First-principles data

tetragonal NaLaSn₂O₆ (space group P4/mmm) was studied in WC, where its theoretical band gap Eg equals 1.61 eV. rhombohedral Cr₂AlNbS₆ (space group R3) was studied in PET-OMat-S (machine-learned potential), where its elastic stiffness coefficient c44 equals 51.84 GPa, its Hill-averaged Poisson ratio equals 0.233, its polycrystalline longitudinal elastic wave velocity vl equals 5.954 km/s, its isotropic aggregate VS equals 3.515 km/s and its θD from elastic constants equals 442.9 K. In the lab, NbN (P-6m2) at ambient pressure shows a volume of 10.44 Å³/atom (diffraction). WC-type NbN (space group P-6m2) (at 5 GPa) was studied in LDA, where its average volume per atom equals 10.3 A^3/atom. LuLaSn6 (space group P4/mmm) was studied in SevenNet-0 (machine-learned potential) (remark: without LO-TO splitting), where its highest Γ-point phonon frequency equals 85 cm-1. Within r2SCAN, monoclinic HfTiN₂ (space group C2/m) is found to have an average volume per atom of 10.6 A^3/atom. Measurements on unstrained K2PtC2 (P-3m1) find a = 5.094, c = 5.227 Å (4 K, neutron powder diffraction). trigonal K₂PtC₂ (space group P3̄m1) (biaxially strained by +2% in the (0001) plane) was studied in PBE, where its cell length a equals 5.292 angstrom, its c-axis lattice parameter equals 5.218 angstrom, its ρ_calc equals 3.902 g/cm^3, its average nearest-neighbour interatomic distance equals 2.147 angstrom, its distance from platinum to the closest atom in its first coordination shell equals 1.970 angstrom and its longest Pt bond length in the first coordination shell equals 1.970 angstrom. triclinic ZrTiSi₂O₈ (space group P1) was studied in PBE, where its average volume per atom equals 21.8 A^3/atom. As measured, Al (Fm-3m) has a bulk modulus of 70 GPa. hcp Al was studied in SevenNet-0 (machine-learned potential), where its bulk elastic modulus equals 77 GPa.